C7H6N2 in P21 | GLLB-SC (remark: doubtful) | hole mass (harmonic mean over directions) 8.509 m_e
D019 Fe3Ge in P63/mmc, -1.2% biaxial strain in the (0001) plane | PBEsol+DMFT | largest lasting moment of a d shell in the paramagnet 1.273 μB | largest instantaneous moment of a d shell 2.084 μB | mass enhancement of the quasiparticles 3.190
Ta4Fe2NiPdSn4 in I-4 | PBEsol | elastic constant C13 114.0 GPa | elastic constant C33 296.8 GPa | elastic constant C44 77.62 GPa | Poisson's ratio (Hill average) 0.298 | longitudinal speed of sound in a polycrystal 4.961 km/s | transverse speed of sound in a polycrystal 2.662 km/s
MgInAlTe4 in I-4 | PBEsol | lowest optical phonon at the zone centre (negative if imaginary) 51.54 cm⁻¹ | mean electronic relative permittivity 8.599 | long-wavelength refractive index (mean over directions) 2.932
RuCuAl4 in C2/m | r²SCAN | volume 13.8 Å³ per atom
AgCu3Zn4 in P4/mmm, +0.75% [001] uniaxial strain | PBEsol | volume 13.1 Å³ per atom
DyInSe2 in R-3m | SevenNet-0 (machine-learned potential) | formation energy -1.32 eV per atom
CsRb2Au3Sb2 in R-3m, with the lattice vectors of CsK2Au3Sb2 | PBEsol | onset of strong absorption (10 per μm) 1.503 eV | reflectance at 589 nm 43.78 % | refractive index at 589 nm 3.702 | extinction coefficient at 589 nm 2.056 | refractive index at 193 nm 1.277 | extinction coefficient at 193 nm 1.379
C14H16N2O6 in P-1, at 2 GPa | HSE06+D3(BJ) | volume 7.9 Å³ per atom; vs experiment: C14H16N2O6 (P-1) at ambient pressure: volume 9.51 Å³/atom (298 K, diffraction)
Ba3InO in Pm-3m | WC (remark: without LO-TO splitting) | highest zone-center phonon 171 cm⁻¹
C4H8N3O4P in P1 | TASK (remark: doubtful) | electron effective mass 6.17 electron masses
Na2TlFeO4 in P2/m | r²SCAN | magnetic moment 0.00 μB per atom
Sr3HfTiMnO9 in P3m1 | r²SCAN (remark: doubtful) | electron effective mass 0.76 electron masses
Ni3GaC in Pm-3m | PBEsol | formation energy -0.13 eV per atom
RbIBr6 in R-3m, on the lattice of RbICl6 | r²SCAN | onset of strong absorption (10 per μm) 1.015 eV | reflectance at 589 nm 48.68 % | refractive index at 589 nm 2.226 | extinction coefficient at 589 nm 2.635 | refractive index at 193 nm 1.494 | extinction coefficient at 193 nm 0.061
C9H3BCl4F2N2 in P-1, at 1.5 GPa | r²SCAN+D3(BJ) | volume 12.3 Å³ per atom; vs experiment: C9H3BCl4F2N2 (P-1) at ambient pressure: volume 13.74 Å³/atom (90 K, diffraction)
RhPt8 in I4/mmm, +0.75% uniaxial strain along [001] | HSE06 | volume 15.0 Å³ per atom
LuGa3 in I4/mmm | PET-OMat-S (machine-learned potential) | bulk modulus 66 GPa
InSiTe3, sheet, -3% biaxial strain in its plane | r²SCAN | electron affinity 4.18 eV
manganese(II) telluride in P63/mmc, biaxially strained by +2% in the (0001) plane | HSE06 | largest spin moment on one atom 4.334 μB; vs experiment: unstrained MnTe (NiAs type, P63/mmc): ordered moment 5 μB (for Mn)
Cs2PuO2F4 in C2/m | SevenNet-0 (machine-learned potential) | shear modulus (Hill average) 8.73 GPa | Young's modulus (Hill average) 22.99 GPa | Poisson's ratio (Hill average) 0.316 | longitudinal speed of sound in a polycrystal 2.466 km/s | transverse speed of sound in a polycrystal 1.278 km/s | elastic Debye temperature 153.6 K
C5H11NO5 in Cc, at 6 GPa | CHGNet 0.3.0+D3(BJ) (machine-learned potential) | volume 6.6 Å³ per atom; vs experiment: C5H11NO5 (Cc) at ambient pressure: volume 8.36 Å³/atom (122 K, diffraction)
Mn3PtPdNi7 in Pmmm, at 1.5 GPa | LDA | calculated band gap 0.00 eV
C6H8N2O2 in P21/c | OFR2 | hole mass (harmonic mean over directions) 2.938 m_e